crystal	symmetry	measured	method	result
α-Ta2C	P-3m1	band gap = 0 eV (a metal, no gap)	r2SCAN+rVV10	calculated E_gap 0.00 eV
La3TlGe	P63/mmc	-	r²SCAN	magnetization M 0.00 μB/atom
ilmenite LiNbO3	-	-	GGA-PBE	magnetization M 0.00 μB/atom
KVBr3	P63/mmc	-	r2SCAN+rVV10	average volume per atom 28.4 Å^3/atom
NbWB	Cmcm	-	GGA-PBE	shear modulus 170.7 GPa; modulus of elasticity 426 GPa
NaCo3O6	Cmcm	-	r²SCAN	calculated E_gap 0.00 eV
RbGeCl3	R3c	RbGeCl3 (P21/m): volume = 30.86 Å³/atom (diffraction)	rev-vdW-DF2	average volume per atom 29.5 Å^3/atom
MnNiGe	R3m	-	r²SCAN	mass density 7.43 g/cm^3; energy relative to competing phases 58 meV/atom; atomisation energy per atom 4.20 eV/atom; D(E_F) 0.43 per eV per atom